Experiment gives unstrained InPS4 (I-4) a band gap of 3.44 eV.
Q: What does PBEsol give for InPS4 (I-4) (+1.5% (100) biaxial strain, out-of-plane dimension fixed)?
A: The calculated band gap Eg is 2.25 eV.

Q: What does HSE06@PBE give for LiBaGaP2 (I-4m2)?
A: The calculated band gap Eg is 1.06 eV.

Task: estimate the PBEsol result for Cr2AlSbSe6 (R3).
Answer: calculated band gap Eg 0.55 eV

Task: estimate the PBEsol result for AgPtCu2Al8 (C222).
Answer: calculated band gap Eg 0.00 eV

Task: estimate the PBE0 result for InGa2B2As5 (I-4m2).
Answer: calculated band gap Eg 1.63 eV

Task: estimate the HSE06@PBE result for ZrSi7C8 (P3m1) (fixed GeSi7C8 cell).
Answer: calculated band gap Eg 1.85 eV

Task: estimate the r2SCAN result for InAl2P3 (P3m1) (+3.6% shear deformation between [0001] and [1-100]).
Answer: calculated band gap Eg 1.51 eV

Q: What does GW (G0W0@PBE) give for SnGeSeTe (Pmn21) (-0.75% uniaxial strain along [100])?
A: The calculated band gap Eg is 0.47 eV.